{"formula": "Rb2TiCl4Br2", "sg": "#139", "xc": "MS-PBEl", "remark": "doubtful", "mean electron effective mass [electron masses]": 2.80}
{"formula": "AgInTe2", "sg": "Pna21", "case": "Zn substituting for In, 1 in 8", "xc": "DFT-HSE06", "calculated widest gap near the Fermi level [eV]": 1.044, "calculated gap between filled and empty levels [eV]": 0.000, "expt.": "undoped AgInTe2 (I-42d): band gap = 0.96 eV"}
{"formula": "La4CoBi2", "sg": "#65", "xc": "DFT-r2SCAN", "volume [Å³ per atom]": 30.9}
{"formula": "Sr2Zn3Ga5", "sg": "#115", "case": "neutral V(Zn) defect (5-fold site), 30-atom host supercell", "xc": "r2SCAN+D3(BJ)-ATM", "density of states within about 0.4 eV of the Fermi level [states/eV per atom]": 0.352}
{"formula": "In", "sg": "#139", "case": "Ni(In) defect, 1 out of 32", "xc": "DFT-PBEsol", "substitution energy [eV]": 0.69}
{"formula": "TiSiC2", "sg": "#186", "case": "Ga(Si) defect, 1 out of 8", "xc": "optB88-vdW", "remark": "doubtful: it includes the strain energy of another functional's geometry", "substitution energy [eV]": 2.06}
{"formula": "LaPt3Cu2", "sg": "#191", "case": "neutral Pt(i) defect, 36-atom simulation cell, with respect to the elemental phases", "xc": "r2SCAN+SOC", "remark": "doubtful: it includes the strain energy of another functional's geometry", "formation energy [eV]": 1.00}
{"formula": "PdNi5", "sg": "#187", "xc": "DFT-HSE06", "calculated band gap [eV]": 0.00}
{"formula": "rocksalt InAs", "sg": "#225", "case": "(110) face, 8.0 Å thick film", "xc": "v2-sregTM", "work function [eV]": 4.82, "expt.": "InAs (F-43m): work function = 4.9 eV (single crystal, (110) face, n-type)"}
{"formula": "TaSnSe2", "sg": "#194", "xc": "DFT-HSE06", "remark": "doubtful: it includes the strain energy of another functional's geometry", "formation energy [eV per atom]": -0.70}
{"formula": "CdMgHg2S3Se", "sg": "Pm", "xc": "optB88-vdW", "remark": "doubtful: it includes the strain energy of another functional's geometry", "formation energy [eV per atom]": -0.75}
{"formula": "trirutile WV2O6", "case": "(001) face, 12.9 Å thick film", "xc": "DFT-PBEsol", "mean distance to the nearest neighbour [Å]": 1.883, "distance between the film's outermost nuclei [Å]": 11.31, "shortest distance between two atoms [Å]": 1.815}